Be(OH)2 (P212121): calculated and measured properties

Density. Calculations give 1.97 g/cm³ with r2SCAN, 1.91 g/cm³ with PBE, 2.02 g/cm³ with HSE06+D3, 2 g/cm³ with r2SCAN+rVV10 and 1.97 g/cm³ with r2SCAN+D3. Measurements give 1.92 g/cm³ (behoite (β), natural mineral), 1.9 g/cm³ (298 K) and 1.924 g/cm³ (behoite (β), synthetic).

Formation energy. Calculations give -1.857 eV/atom with r2SCAN+rVV10, -1.794 eV/atom with HSE06+D3, -1.826 eV/atom with r2SCAN, -1.834 eV/atom with r2SCAN+D3 and -1.715 eV/atom with PBE. Measurements give -907.1 kJ/mol, or -1.88 eV/atom (formation enthalpy, 298.15 K), -902.5 kJ/mol, or -1.871 eV/atom (formation enthalpy, 298 K), -904 kJ/mol, or -1.87 eV/atom (formation enthalpy, 298 K) and -216.1 kcal/mol, or -1.874 eV/atom (formation enthalpy, β, 298 K).

Volume. Calculations give 7.25 Å³/atom with r2SCAN+D3, 7.27 Å³/atom with r2SCAN, 7.09 Å³/atom with HSE06+D3, 7.47 Å³/atom with PBE, 7.49 Å³/atom with the RPA on the volume (on r2SCAN's orbitals), 7.15 Å³/atom with r2SCAN+rVV10 and 7.44 Å³/atom with the RPA on the volume (on PBEsol's orbitals). In the lab it is 7.38 Å³/atom (diffraction), 7.38 Å³/atom (diffraction), 7.36 Å³/atom (5 K, diffraction) and 7.39 Å³/atom (245 K, diffraction).

Cohesive energy. Calculations give 4.71 eV/atom with r2SCAN+rVV10, 4.66 eV/atom with r2SCAN and 4.62 eV/atom with PBE. In the lab it is 517.98 kcal/mol, or 4.4924 eV per atom (single crystal, atomization enthalpy at 298.15 K).